Simulation summary

| Formula | Space group | Case | Theory | Remark | Result | measured |
|---|---|---|---|---|---|---|
| intermetallic ZrCdGa₂ | P4/mmm | at 1.5 GPa | SG4 | - | lowest optical phonon at the zone centre (negative if imaginary) 116.9 cm⁻¹ | - |
| iron bismuth arsenide Fe₄BiAs | Imma | - | r2SCAN | - | net magnetic moment 1.82 μB per atom | - |
| wurtzite germanium carbide | P6₃mc | - | LAK | doubtful: it includes the strain energy of another functional's geometry | energy relative to the R3m structure 4.87 meV/atom | - |
| ZrCoNiSi2 | I-4m2 | - | r2SCAN | - | formation energy -0.80 eV per atom | - |
| GeSn₂ | P3m1 | +1.5% uniaxial deformation along [0001] | r2SCAN | without LO-TO splitting | highest zone-center phonon frequency 222 cm⁻¹ | - |
| Hf₂TiSiO₈ | I-4m2 | - | PBEsol | - | mean lattice thermal conductivity at 300 K 5.448 W/(m K); lattice thermal conductivity across the c axis at 300 K 5.378 W/(m K); lattice thermal conductivity along the c axis at 300 K 5.588 W/(m K); mean lattice thermal conductivity at 300 K with a single isotope of each element 5.461 W/(m K) | - |
| A-type yttrium oxide | P-3m1 | +1.5% uniaxial deformation along [1-100] | M06-SX | - | computed band gap 6.11 eV | unstrained Y2O3 (cubic bixbyite, Ia-3): optical gap = 5.71 eV (powder, diffuse reflectance) |
| HfZr3Mo4N4 | I4mm | - | MACE-MPA-0 (machine-learned potential) | - | lowest optical phonon at the zone centre (negative if imaginary) 112.9 cm⁻¹ | - |
| ordered Cd₀.₇₅Zn₀.₂₅Se | R3m | keeping the Cd₃ZnS₄ lattice | DD-RSH-CAM | - | computed band gap 2.46 eV | - |
| IrPdCuGa | F-43m | - | PET-MAD-S 1.6 (machine-learned potential) | - | lowest optical phonon at the zone centre (negative if imaginary) 147.3 cm⁻¹ | - |
| intermetallic MgScCu₂ | P6₃/mmc | - | r2SCAN | - | bulk modulus 87 GPa | - |
| MgCd₂Se₂Te | Imm2 | - | r2SCAN+rVV10 | - | formation energy -0.85 eV per atom | - |
| magnesium beryllium zinc sulfide MgBeZn₄S₆ | P3m1 | - | PET-OMat-S (machine-learned potential) | - | volume 19.7 Å³ per atom | - |
| intermetallic SrHfPd₂ | P4/mmm | - | HISS | - | bulk modulus 79 GPa | - |
| Mg₃Hg₃S₄Te₂ | P3m1 | - | HISS | - | volume 27.2 Å³ per atom | - |
| CaInO₂Br | C2/m | - | HSE06 | - | mean distance from the Br site to its first shell of neighbours 2.977 Å | - |
| CaF2 | P42/mnm | - | r2SCAN+D3(BJ) | - | computed smallest direct gap 7.502 eV | CaF2 (Fm-3m): smallest direct gap = 12.1 eV (far-UV reflectance) |
| sodium hydrogen selenate | I-4 | - | SevenNet-l3i5 (machine-learned potential) | - | volume 12.4 Å³ per atom | NaHSeO4 (P21/c): volume = 13.01 Å³/atom (diffraction) |
| monoclinic nickel diphosphide | C2/c | (010)-plane biaxial strain: -1.5% | PET-OMat-S (machine-learned potential) | - | energy relative to the unstrained cell 4.922 meV/atom; mean in-plane stress, positive in tension -3.639 GPa | - |
| antiperovskite Co₃MgC | - | - | HSE06 | doubtful: the cells may be in different spin or electronic states, so their differences needn't come from the stated change | volume 11.6 Å³ per atom | - |
| ordered PbSnS₁.₅Se₀.₅ | R-3m | -4.5% uniaxial deformation along [0001] | MACE-MPA-0 (machine-learned potential) | - | energy relative to the unstrained cell 5.530 meV/atom; uniaxial stress, positive in tension -1.369 GPa | - |
| HfTi₂CuAu₂Al₃ | Amm2 | - | SevenNet-0 (machine-learned potential) | - | bulk modulus 135 GPa | - |
| InB₃P₃As | P3m1 | - | r2SCAN | - | volume 15.6 Å³ per atom | - |
| NaGaPH | P3m1 | - | PET-MAD-S 1.6 (machine-learned potential) | - | formation energy -0.44 eV per atom | - |
| Cu2TlAlS4 | I-42m | - | PBEsol | - | bulk modulus 77 GPa | - |
| Ag₃Tl₃Te₅Se | Cm | - | r2SCAN | - | density 8.297 g/cm³; mean distance to the nearest neighbour 2.901 Å; lattice constant a 7.417 Å; lattice constant b 12.82 Å; lattice constant c 7.395 Å; β of the conventional cell 109.7 ° | - |
| fluorite-type magnesium fluoride | - | - | PBEsol | - | volume 9.9 Å³ per atom | MgF2 (P42/mnm): volume = 10.73 Å³/atom (diffraction) |
| kotulskite (palladium monotelluride) | - | - | r2SCAN+rVV10 | - | density of states within about 0.2 eV of the Fermi level 0.510 states/eV per atom; mean Fermi velocity 5.826 10⁵ m/s | - |
| hafnium aluminum boride HfAlB₄ | P6/mmm | 2/2 SL | HSE06 | - | computed band gap 0.00 eV | - |
| RbK2TlI4 | P2/m | - | HSE06 | - | computed band gap 4.29 eV | - |
| BaAg2ZnSn | Imm2 | - | PET-OMat-S (machine-learned potential) | - | shear modulus (Hill average) 12.37 GPa; Young's modulus (Hill average) 34.01 GPa; Poisson's ratio (Hill average) 0.375; longitudinal speed of sound in a polycrystal 2.979 km/s; transverse speed of sound in a polycrystal 1.334 km/s; elastic Debye temperature 151.9 K | - |
| titanium gallium silicide TiGaSi | Cmcm | biaxially strained by +2.4% in the (001) plane, cell otherwise fixed | r2SCAN+SOC | - | density of states within about 0.2 eV of the Fermi level 0.501 states/eV per atom; energy relative to the unstrained cell 14.06 meV/atom; mean in-plane stress, positive in tension 5.973 GPa | - |